Simulation summary

rock-salt vanadium carbide was studied in DFT-PBEsol, where its cell volume per atom equals 8.8 Å3/atom. As measured, VC (Fm-3m) has a volume of 9.14 Å³/atom (diffraction). Within DFT-PBEsol, CrSi2-type tantalum digermanide is found to have a cell volume per atom of 15.8 Å3/atom. In experiments on it, the volume is 15.79 Å³/atom (diffraction). Within PET-OMat-S (machine-learned potential), LaCo<sub>2</sub>Ni<sub>2</sub>Zn [No. 40] is found to have a cell volume per atom of 14.9 Å3/atom. Pd2Pt2Cd8Mg3Zn [Fmm2] was studied in PET-OMAD-S (machine-learned potential), where its cell volume per atom equals 17.5 Å3/atom. Within PBE+D3(BJ), monoclinic Zr2HfSnTe8 [P2/m, #10] is found to have a cell volume per atom of 29.8 Å3/atom. Within DFT (LDA), argutite (germania) is found to have a cell volume per atom of 9.1 Å3/atom. In experiments on it, the volume is 9.23 Å³/atom (diffraction). RuPtNi2Si4 [Pm] was studied in DFT-PBEsol, where its cell volume per atom equals 13.0 Å3/atom. Within PBE+D3, Cu<sub>2</sub>STe [No. 99] is found to have a cell volume per atom of 18.6 Å3/atom. niobium diphosphide [No. 12] was studied in rev-vdW-DF2, where its cell volume per atom equals 16.1 Å3/atom. Ni<sub>4</sub>Bi<sub>3</sub>AsP<sub>4</sub> [No. 1] was studied in PET-OMat-S (machine-learned potential), where its cell volume per atom equals 17.6 Å3/atom. Within DFT-PBE, HfZr [No. 166] is found to have a cell volume per atom of 22.9 Å3/atom. Within DFT-PBEsol, YCu [Pm-3m] is found to have a cell volume per atom of 20.1 Å3/atom. Ti<sub>4</sub>CN<sub>3</sub> [No. 166] was studied in DFT-PBEsol, where its cell volume per atom equals 9.5 Å3/atom. Within PET-OMat-S (machine-learned potential), In<sub>4</sub>GaB<sub>3</sub>Al<sub>2</sub>Sb<sub>10</sub> [No. 5] is found to have a cell volume per atom of 28.4 Å3/atom. Within DFT-r2SCAN, rutile magnesium fluoride is found to have a cell volume per atom of 10.8 Å3/atom. In experiments on MgF2 (P42/mnm), the volume is 10.88 Å³/atom (diffraction). Within DFT-PBEsol, InAlPSb [Pm] is found to have a cell volume per atom of 27.1 Å3/atom.